{"formula": "Pb3HfNb2O9", "sg": "Cmmm", "case": "+2% biaxial strain in the (100) plane", "xc": "LDA", "longest distance from O to its first shell of neighbours [Å]": 2.057, "strain normal to the (100) plane [%]": -2.325}
{"formula": "tetragonal BaPbHf2O6", "sg": "#123", "case": "+1.6% (001) biaxial strain, out-of-plane dimension fixed", "xc": "SevenNet-0 (machine-learned potential)", "energy relative to the unstrained cell [meV/atom]": 8.979, "mean in-plane stress, positive in tension [GPa]": 5.898}
{"formula": "MgH2", "sg": "P42/mnm", "case": "at 16 GPa", "xc": "PBE+D3(BJ)", "calculated smallest direct gap [eV]": 4.880}
{"formula": "LaSi2", "sg": "P4132", "xc": "PBEsol", "formation energy [eV/atom]": -0.52, "measured": "LaSi2 (I41/amd): formation enthalpy = -44.4 kcal/mol (298 K)"}
{"formula": "tetragonal tantalum dioxide (TaO2)", "sg": "#141", "xc": "MACE-MPA-0 (machine-learned potential)", "volume [Å³/atom]": 12.3, "measured": "TaO2 (I41/a): volume = 11.31 Å³/atom (diffraction)"}
{"formula": "fluorite-type cobalt disilicide", "sg": "#225", "case": "biaxial ε∥ = -1.5%, (001) plane", "xc": "PBE", "density of states within about 0.2 eV of the Fermi level [states/eV per atom]": 0.347, "mean Fermi velocity [10⁵ m/s]": 7.336, "energy relative to the unstrained cell [meV/atom]": 3.294, "mean in-plane stress, positive in tension [GPa]": -2.794}
{"formula": "trigonal In3GaSb4", "sg": "#156", "xc": "PBEsol", "density [g/cm³]": 5.649, "mean distance to the nearest neighbour [Å]": 2.757, "lattice constant a [Å]": 4.527, "lattice constant c [Å]": 14.93, "mean distance from the Sb site to its 4 nearest neighbours [Å]": 2.782}
{"formula": "C15 ZrMn2", "sg": "#227", "xc": "AM05", "calculated band gap [eV]": 0.00}